First-principles data

Task: estimate the r2SCAN-L result for rhombohedral NaYIn$_2$I$_6$ (space group R3, #146).
Answer: directionally averaged hole effective mass (harmonic mean) 1.869 m_e

Q: What does GGA-PBEsol give for monoclinic Ag$_2$ZnGa$_2$S$_5$ (space group Cm, #8)?
A: The directionally averaged hole effective mass (harmonic mean) is 0.726 m_e.

Task: estimate the r2SCAN+D3(BJ)-ATM result for triclinic C$_{10}$H$_6$O$_2$ (space group P$\bar{1}$, #2) (0.5 GPa).
Answer: directionally averaged hole effective mass (harmonic mean) 1.539 m_e

Q: What does HSE06 give for tetragonal bismuth oxyselenide (Bi$_2$O$_2$Se) (space group I4/mmm, #139) (sheared by +0.75% between the [001] and [100] axes) (remark: doubtful)?
A: The directionally averaged hole effective mass (harmonic mean) is 0.457 m_e.
Experiment gives unstrained Bi2O2Se (I4/mmm) a hole mass of 0.3 m_e (single crystal, transverse, ARPES).

Q: What does LDA give for tetragonal digallium pentatelluride (Ga$_2$Te$_5$) (space group I4/m, #87)?
A: The directionally averaged hole effective mass (harmonic mean) is 0.436 m_e.

Task: estimate the r2SCAN+D3(BJ) result for monoclinic C$_4$H$_4$N$_6$S$_2$ (space group C2/c, #15) (2 GPa) (remark: doubtful).
Answer: directionally averaged hole effective mass (harmonic mean) 2.346 m_e

Q: What does mBJ give for monoclinic Na$_5$BiO$_5$ (space group C2/m, #12) (remark: doubtful)?
A: The directionally averaged hole effective mass (harmonic mean) is 3.056 m_e.

Q: What does r²SCAN give for monoclinic Cs$_4$ZnCdSb$_2$H$_2$ (space group Pm, #6) (uniaxially strained by +1% along [001]) (remark: doubtful)?
A: The directionally averaged hole effective mass (harmonic mean) is 0.403 m_e.

Q: What does r2SCAN+D3(BJ) give for rhombohedral gallium monosulfide (GaS) (space group R$\bar{3}$m, #166) (2 GPa)?
A: The directionally averaged hole effective mass (harmonic mean) is 0.401 m_e.

Q: What does GGA-PBEsol give for monoclinic strontium tungsten oxide (SrWO$_4$) (space group P2/c, #13) (uniaxially strained by +3% along [001])?
A: The directionally averaged hole effective mass (harmonic mean) is 1.919 m_e, the energy relative to the unstrained structure is 4.794 meV atom⁻¹ and the uniaxial stress (+ tensile, − compressive) is 3.392 GPa.

Task: estimate the GLLB-SC result for monoclinic ZrTi$_2$GeO$_8$ (space group Cm, #8) (remark: doubtful).
Answer: directionally averaged hole effective mass (harmonic mean) 5.836 m_e